Computed values

When MnGa₅La₃O₁₄ (P321, trigonal) is calculated with DFT (r2SCAN), the magnetic moment is 0.13 μB per atom.
When Cu₂AgNi (R3̄m, rhombohedral) is calculated with DFT (PBEsol), the magnetic moment is 0.04 μB per atom.
When FePtB2 (I-4m2) is calculated with SCAN, the magnetic moment is 0.31 μB per atom.
When Co₃Ir₃W₂ (Amm2, orthorhombic) is calculated with TPSS, the magnetic moment is 0.24 μB per atom.
We ran PBE+U on Mn₂LaLiO₆ (Pmc2₁, orthorhombic) and found that its magnetic moment is 0.60 μB per atom.
We ran PBE+U on BaSr2Co2O6 (I4/mmm) and found that its magnetic moment is 0.00 μB per atom.
When a sheet of Cr2I2ClBr3 (+0.5% biaxial strain in its plane) is calculated with PBEsol+U, the magnetic moment is 0.75 μB per atom.
We ran hybrid DFT (HSE06) on a nanosheet of VZrHfSe₆ (both in-plane lattice constants changed by +2%) and found that its magnetic moment is 0.17 μB per atom.
We ran TPSS on V₂S₅ (Cmmm, orthorhombic) and found that its magnetic moment is 0.13 μB per atom.
We ran DFT (PBE) on FeAl (Pm-3m) (+2.4% biaxial strain in the (001) plane) and found that its magnetic moment is 0.36 μB per atom.
When MnKRbF₄ (I4mm, tetragonal) (+3% isotropic strain within the (100) plane) is calculated with PBEsol+U, the magnetic moment is 0.71 μB per atom.
We ran DFT (PBE) on Bi₂Mn₃Zr₃ (R32, rhombohedral) (AFM, alternating (0001) planes) and found that its magnetic moment is 0.00 μB per atom.
When FeNa₂O₃ (Cmc2₁, orthorhombic) (ε_biax = +1% in the (001) plane, all other strains zero) is calculated with revTPSS, the magnetic moment is 0.00 μB per atom.
When ordered MnGa₀.₅Al₀.₅Pb (P4mm, tetragonal) (in the Mn₂GaAlSn₂ lattice) is calculated with DFT (PBEsol), the magnetic moment is 0.70 μB per atom.
We ran DFT (PBEsol) on ReMo₃S₄Se₄ (P6̄m2, hexagonal) and found that its magnetic moment is 0.01 μB per atom.
We ran DFT (r2SCAN) on NbCrCSi (R3m, rhombohedral) and found that its magnetic moment is 0.50 μB per atom.
We ran DFT (PBE) on GdScO3 (Pnma) (-1% biaxial strain in the (001) plane) and found that its magnetic moment is 1.40 μB per atom.
We ran PBE+U on NiCu₇O₈ (R3̄m, rhombohedral) and found that its magnetic moment is 0.08 μB per atom.
When VCuLa₄O₈ (Cmmm, orthorhombic) is calculated with PBE+U, the magnetic moment is 0.15 μB per atom.
When ordered NaMnP₀.₅As₀.₅ (P4mm, tetragonal) (AFM, alternating (001) planes) is calculated with revPBE, the magnetic moment is 0.00 μB per atom.
When Pd₆CoSi (P4/mmm, tetragonal) is calculated with DFT (PBEsol), the magnetic moment is 0.00 μB per atom.
When Ni₂Pt (Immm, orthorhombic) is calculated with DFT-LDA, the magnetic moment is 0.52 μB per atom.
We ran DFT (PBEsol) on ZnPdFe₂ (P4/mmm, tetragonal) (remark: not the ground state) and found that its magnetic moment is 0.00 μB per atom.
When CrLaGe₃ (P6₃/mmc, hexagonal) is calculated with SCAN, the magnetic moment is 0.35 μB per atom. When it is measured, the saturation moment per atom is 0.25 μB (hexagonal).
We ran r2SCAN+rVV10 on a sheet of FeCl2 and found that its magnetic moment is 1.33 μB per atom.
When Cu₃Ti₄YO₁₂ (Im3̄, cubic) (uniaxial strain ∥ [111]: +0.8%) is calculated with DFT (PBEsol), the magnetic moment is 0.00 μB per atom.
We ran DFT-LDA on MnRbTe₂ (I4̄m2, tetragonal) (+3% isotropic strain within the (100) plane) and found that its magnetic moment is 1.00 μB per atom.
When anatase VO₂ (in the TiO₂ lattice) is calculated with DFT (PBE), the magnetic moment is 0.33 μB per atom.
When SnRuSr₂O₆ (P4/mmm, tetragonal) (pressure: 8 GPa) is calculated with SCAN (remark: not the ground state; doubtful), the magnetic moment is 0.20 μB per atom.
When ScCo4Si (P-6m2) (+2.4% biaxial strain in the (0001) plane) is calculated with DFT (r2SCAN), the magnetic moment is 0.95 μB per atom.
We ran DFT (PBEsol) on AlFe₂O₄ spinel (Fd3̄m, cubic) (under +3.6% shear between [001] and [110]) and found that its magnetic moment is 1.29 μB per atom.
When IrCo2 (P-3m1) (at 10 GPa) is calculated with DFT (PBEsol) (remark: not the ground state), the magnetic moment is 1.05 μB per atom.